cubic ZnCdGa<sub>4</sub>O<sub>8</sub> (F-43m)
functional: PBEsol
volume per atom: 11.0 Å^3/atom

Mg3CdGe4O8 (Pm)
functional: PBE
volume per atom: 15.1 Å^3/atom

trigonal MgZn<sub>3</sub>O<sub>4</sub> (P3m1)
functional: r2SCAN
volume per atom: 11.8 Å^3/atom

CdZnO2 (Pmc21), +0.75% biaxial strain in the (010) plane
functional: PBEsol
volume per atom: 14.0 Å^3/atom

LiZn (Pm-3m)
functional: RPBE
volume per atom: 15.2 Å^3/atom
measured: LiZn (Fd-3m): volume 15.14 Å³/atom (diffraction)

chalcopyrite MgSiP<sub>2</sub>
functional: PBEsol
volume per atom: 20.7 Å^3/atom
measured: volume 20.65 Å³/atom (diffraction)

ZrNbCN (P4mm), -1.5% biaxial strain in the (001) plane
functional: PBE
volume per atom: 11.5 Å^3/atom

tetragonal PbTiO<sub>3</sub> (P4mm)
functional: SCAN
volume per atom: 13.1 Å^3/atom
measured: volume 12.66 Å³/atom (90 K, diffraction)

tetragonal CsSrBrCl<sub>2</sub> (P4/mmm)
functional: PBE
volume per atom: 39.5 Å^3/atom

Ga2TeSe (R3m), +1% biaxial strain in the (0001) plane
functional: PBE+D3(BJ)
volume per atom: 27.5 Å^3/atom

orthorhombic HfMoTiN<sub>3</sub> (Imm2)
functional: vdW-DF-C09
volume per atom: 10.3 Å^3/atom

orthorhombic Ta<sub>2</sub>As<sub>3</sub> (Pnma)
functional: PBEsol
volume per atom: 17.6 Å^3/atom